Experiment gives FRb (Fm-3m) an optical gap of 9.5 eV (lowest absorption peak). HSE gives FRb (Pm-3m) a computed band gap of 8.40 eV.

r²SCAN gives AlIn<sub>2</sub> (P4/nmm) a computed band gap of 0.00 eV.

r2SCAN+U gives As<sub>2</sub>O<sub>5</sub>V (Cmc2<sub>1</sub>) a computed band gap of 2.88 eV.

HSE predicts that NbO<sub>5</sub>P (Pnma) has a computed band gap of 4.85 eV.

HSEsol predicts that Ag<sub>2</sub>Cs<sub>4</sub>PS<sub>8</sub>V (P1) has a computed band gap of 2.32 eV.

When CdS (phase not stated) is measured, the band gap is 2.4 eV (direct, bulk). HSE gives rock-salt CdS a computed band gap of 1.23 eV.

r²SCAN predicts that InNb<sub>3</sub>O<sub>6</sub> (P1) has a computed band gap of 1.08 eV.

r²SCAN predicts that Co<sub>3</sub>Fe<sub>5</sub> (Im-3m) has a computed band gap of 0.00 eV.

r²SCAN gives BLiO<sub>4</sub>Si (R3) a computed band gap of 6.97 eV.

r2SCAN+rVV10 predicts that K<sub>2</sub>LiNaNb<sub>4</sub>O<sub>8</sub> (P-3m1) has a computed band gap of 1.74 eV.

r2SCAN+U predicts that Al<sub>2</sub>FeLa<sub>3</sub>O<sub>9</sub> (P-3c1) has a computed band gap of 2.77 eV.

In experiments on Ca2S4Sn (orthorhombic), the band gap is 2.32 eV. r2SCAN+rVV10 gives Ca<sub>2</sub>S<sub>4</sub>Sn (I-42d) (spin polarisation off) a computed band gap of 2.35 eV.